Computed values

| Compound | Space group | System | Functional | Result | experiment |
|---|---|---|---|---|---|
| LuBiO3 | R-3 | at 2 GPa | r2SCAN | total (electronic + ionic) dielectric constant 26.9 | - |
| Co1 Cu2 Ni1 | #123 | - | PBEsol+SOC | near-Fermi-level density of states (DOS, window half-width ≈ 0.2 eV) 1.522 states/eV per atom; highest spin moment of any atom 1.604 μ_B; largest single-atom μ_orb (magnitude) 0.120 μ_B | - |
| ordered In₀.₅Ga₀.₅Se₀.₅Te₀.₅ | #156 | biaxially strained by -1% in the (0001) plane | r²SCAN+D4+SOC | calculated minimum direct band gap 0.391 eV | - |
| MgHfN2 | R-3m | -1.5% uniaxial strain along [0001], other dimensions held | DD-PBE0 | calculated energy gap 2.07 eV | - |
| strontium carbonate (SrCO₃) | #160 | uniaxially strained by +1% along [11̄00] | r2SCAN | mean atomic volume 12.8 Å^3/atom | unstrained SrCO3 (Pnma): volume 12.84 Å³/atom (diffraction) |
| ordered Cs₂HgP₀.₅As₀.₅ | #187 | - | PBEsol | near-Fermi-level density of states (DOS, window half-width ≈ 0.2 eV) 0.770 states/eV per atom | - |
| Hf1 Pd6 Zn1 | #123 | biaxially strained by +0.75% in the (001) plane | SevenNet-0 (machine-learned potential) | strain energy 0.739 meV atom⁻¹; average in-plane stress (σ_xx + σ_yy)/2 (tensile > 0) 0.985 GPa | - |
| ordered MgS₀.₅Te₀.₅ | #156 | - | PBE0 | calculated energy gap 3.03 eV | - |